First-principles data

r²SCAN gives ScHfAu2Ga2 (P-6m2) a mean Bader basin volume (Sc) of 11.4 Å³, a mean Bader basin volume (Hf) of 14.5 Å³, a mean Bader basin volume (Au) of 24.8 Å³ and a mean Bader basin volume (Ga) of 17.0 Å³.

r2SCAN+rVV10 shifted to the HSE06 gap predicts that Tl2CeBiS4 (P2/m) has a calculated onset above band gap of 0.24 eV, an onset of direct absorption at 10 per μm of 3.54 eV, a direct absorption at 589 nm of 3.3 per μm and an efficiency of an ideal solar cell 0.5 μm thick by direct absorption of 20.8 %.

r²SCAN gives Sc3Ag3Sb4 (I-43d) a nearest neighbours (Ag–Sb) of 2.73 Å and a nearest neighbours (Sc–Ag) of 2.96 Å.

r²SCAN gives IrPdZnGa (F-43m) a volume of 13.9 Å³ per atom.

r2SCAN+rVV10 gives Ba3MnPuS6 (R-3c) a calculated band gap of 0.00 eV.

r²SCAN gives Pt2Au3 (R-3m) a resistivity times mean free path along worst axis of 13.2 ×10⁻¹⁶ Ω m².

In experiments on InPO4 (Cmcm), the bulk modulus is 97 GPa (powder, synchrotron XRD in a diamond anvil cell). r²SCAN gives CrVO4-type InPO4 (Cmcm) a bulk modulus of 101 GPa.

r2SCAN+rVV10 predicts that CaLaAgTe3 (P2_1/m) has an electron density of states mass of 0.50 m_e, an effective density of conduction states at 300 K of 8.9e+18 per cm³, a distance to the next conduction band of 0.25 eV, a hole mass of 0.63 m_e, a hole density of states mass of 0.78 m_e and an effective density of valence states at 300 K of 1.7e+19 per cm³.

r²SCAN gives LaPd4Cu (Cmmm) an energy of formation of -0.60 eV per atom.

r2SCAN+rVV10 gives LiBaNpSe3 (Cmcm) an effective density of valence states at 300 K of 5e+19 per cm³, a distance to the next valence band of its spin of 0.00 eV and a distance to the valence top of the other spin of 1.54 eV.

r2SCAN+rVV10 gives LaZrSb2 (R-3m) an elastic constant (C11) of 126 GPa, an elastic constant (C12) of 39.9 GPa, an elastic constant (C13) of 61.8 GPa, an elastic constant (C33) of 112 GPa, an elastic constant (C44) of 64.7 GPa and an elastic constant (C14) of 30.0 GPa.

r²SCAN gives Eu2H3I (P-3m1) a net moment of 2.33 μB per atom.

r²SCAN gives ScZr2Ru (P4mm) an electrons per atom (filled shells, Sc 3d) of 1.7, a band centre from the Fermi level (filled shells, Sc 3d) of -1.89 eV, an electrons per atom (filled shells, Zr 4d) of 3.1, a band centre from the Fermi level (filled shells, Zr 4d) of -1.58 eV, an electrons per atom (filled shells, Ru 4d) of 7.5 and a band centre from the Fermi level (filled shells, Ru 4d) of -2.46 eV.

r²SCAN predicts that Sr2Ca2Cu3GaO9 (Ima2) has a mean Bader basin volume (Sr) of 16.0 Å³, a mean Bader basin volume (Ca) of 11.0 Å³, a mean Bader basin volume (Cu) of 10.0 Å³, a mean Bader basin volume (Ga) of 9.7 Å³ and a mean Bader basin volume (O) of 13.1 Å³.

r²SCAN gives YCrNpO6 (P-31c) an electron density of states mass of 7.8 m_e, an effective density of conduction states at 300 K of 5.4e+20 per cm³, a distance to the next conduction band of its spin of 0.00 eV, a distance to the conduction bottom of the other spin of 0.23 eV, a hole mass of 3.0 m_e and a hole density of states mass of 2.9 m_e.

r2SCAN shifted to the HSE06 gap predicts that Hf2ON2 (P1) has a refractive index at long wavelengths of 2.47, an electronic permittivity of 6.12, a refractive index at 589 nm of 2.57, a birefringence at long wavelengths of 0.030, a birefringence at 589 nm of 0.036 and a Abbe number of 21.

r²SCAN gives Sc3AgO (Pm-3m) a reflectance (450 nm) of 39 %, a reflectance (550 nm) of 50 %, a reflectance (633 nm) of 43 % and a reflectance (650 nm) of 41 %.

r²SCAN gives RhCuGe (P4/nmm) a states at the Fermi level of 0.14 per eV per atom.

HSE06 predicts that protactinium(IV) chloride (PaCl4) (I4_1/a) has a calculated least direct gap of 2.87 eV.

r²SCAN predicts that ordered Sr0.5Ca0.5Cu2 (Immm) has a colour CIELAB (L*) of 79, a colour CIELAB (a*) of -2, a colour CIELAB (b*) of 3 and a colour CIELAB (C*) of 4.

r2SCAN+rVV10 gives RbLiLa2Te4 (Cmcm) an energy above hull of 10 meV/atom, a cohesive energy of 4.29 eV/atom, a density of 5.03 g/cm³ and a formation energy with spin-orbit coupling of -1.666 eV/atom.

r²SCAN predicts that SrIrZn3 (C2/m) has an electrons per atom (filled shells, Ir 5d) of 8.7, a band centre from the Fermi level (filled shells, Ir 5d) of -2.41 eV, an electrons per atom (filled shells, Zn 3d) of 10 and a band centre from the Fermi level (filled shells, Zn 3d) of -7.47 eV.

r2SCAN+rVV10 predicts that C16H16O14U (P-1) has an elastic constant (C24) of -1.0 GPa, an elastic constant (C25) of 2.1 GPa, an elastic constant (C26) of 0.0 GPa, an elastic constant (C34) of -2.4 GPa, an elastic constant (C35) of -19.0 GPa and an elastic constant (C36) of -5.3 GPa.

r²SCAN gives RhPt3Ge2 (Pmc2_1) an electrons per atom (filled shells, Rh 4d) of 8.5, a band centre from the Fermi level (filled shells, Rh 4d) of -2.29 eV, an electrons per atom (filled shells, Pt 5d) of 9.0, a band centre from the Fermi level (filled shells, Pt 5d) of -3.82 eV, an electrons per atom (filled shells, Ge 4s) of 1.4 and a band centre from the Fermi level (filled shells, Ge 4s) of -10.19 eV.